Calculated properties

tetragonal Ti₂Rh (I4/mmm), [001] axis strained uniaxially by -1% / WC+SOC / density of states within about 0.2 eV of the Fermi level 0.511 states/eV per atom / mean Fermi velocity 3.845 10⁵ m/s
CrB-type WB / r²SCAN / density of states within about 0.2 eV of the Fermi level 0.370 states/eV per atom / mean Fermi velocity 7.031 10⁵ m/s
W (Pm-3n), +0.5% uniaxial strain along [110] / GGA-PBEsol / volume 16.0 Å³ per atom; vs expt.: unstrained W (Pm-3n): volume = 16.42 Å³/atom (diffraction)
tetragonal Mg₂AgGaSe₄ (I4̄2m) / GGA-PBEsol / hole mass (harmonic mean over directions) 0.409 m_e / shear modulus (Hill average) 16.19 GPa / Young's modulus (Hill average) 44.07 GPa / elastic constant C11 67.49 GPa / elastic constant C12 48.04 GPa
trigonal Nb₂TiSiC₄ (P3m1), shear strain of +3% between the [11̄00] and [0001] directions / HSE (remark: doubtful: the k-mesh, or the interpolation on it, may be too coarse) / density of states within about 0.2 eV of the Fermi level 0.312 states/eV per atom
triclinic AgSbAsF₁₂ (P1) / rVV10 / formation energy -1.98 eV per atom
omega-phase Ti, +1.5% strain along [0001], no Poisson relaxation / HSE / density of states within about 0.2 eV of the Fermi level 0.465 states/eV per atom / mean Fermi velocity 2.270 10⁵ m/s / energy relative to the unstrained cell 3.833 meV/atom / uniaxial stress, positive in tension 4.403 GPa
orthorhombic Cu₂In (Cmcm) / HSE / density of states within about 0.2 eV of the Fermi level 0.234 states/eV per atom
tetragonal GeSiC₂ (P4̄m2), +1% biaxial strain parallel to (001) / LDA / computed smallest direct gap 1.793 eV
monoclinic Hf₂ZrTi₃N₆ (C2/m), +1.6% strain along [100], no Poisson relaxation / r²SCAN / mean distance to the nearest neighbour 2.182 Å / shortest distance from Hf to its first shell of neighbours 2.228 Å / longest distance from Hf to its first shell of neighbours 2.238 Å
Cu2Sb (P4/nmm) / GGA-PBEsol / density of states within about 0.2 eV of the Fermi level 0.289 states/eV per atom / Drude plasma energy (mean over directions) 6.569 eV / Drude plasma energy (in the basal plane) 6.848 eV / Drude plasma energy (along c) 5.974 eV / resistivity times mean free path, ρλ (mean over directions) 11.11 10⁻¹⁶ Ω m² / resistivity times mean free path, ρλ (in the basal plane) 10.63 10⁻¹⁶ Ω m²
monoclinic Sc₂CrN₃ (C2/m) / PET-OMat-S (machine-learned potential) / volume 10.7 Å³ per atom
triclinic Sc₄GaB₃O₁₂ (P1̄) / DD-RSH-CAM / computed band gap 6.74 eV
orthorhombic CoB (Cmcm) / MACE-MPA-0 (machine-learned potential) / formation energy -0.33 eV per atom
Zr2O (P-31m) / rev-vdW-DF2 / computed band gap 0.00 eV
trigonal Ga₆P₃AsSb₂ (P3m1) / GAM / computed band gap 0.00 eV
chalcopyrite MgGeAs₂ / MS-PBEl / computed band gap 1.01 eV
orthorhombic Pb₂Se₃S (Fmm2) / PET-OMAD-S (machine-learned potential) (remark: without LO-TO splitting) / highest zone-center phonon 352 cm⁻¹
BeZn4S5 (I-4m2), +1.2% biaxial strain in the (001) plane / PET-OMAD-S+D3(BJ) (machine-learned potential) (remark: without LO-TO splitting) / highest zone-center phonon 565 cm⁻¹
tetragonal Na₄SeS (P4/mmm) / GGA-PBEsol / highest zone-centre vibration of the computed cell 241.5 cm⁻¹ / energy of mixing from Na2S and Na2Se in the Fm-3m structure 4.130 meV/atom
rhombohedral Mg₂Zn₃S₄Te (R3m), +1.5% biaxial strain parallel to (0001) / evGW0@r²SCAN / computed smallest direct gap 1.943 eV
rhombohedral Li₃MoS₃F₃ (R3) / r²SCAN / computed band gap 0.74 eV
tetragonal NbCoGe (P4/nmm) / MACE-MPA-0 (machine-learned potential) (remark: without LO-TO splitting) / highest zone-center phonon 276 cm⁻¹
CrTe2 (Pa-3) / r²SCAN+rVV10 / volume 24.8 Å³ per atom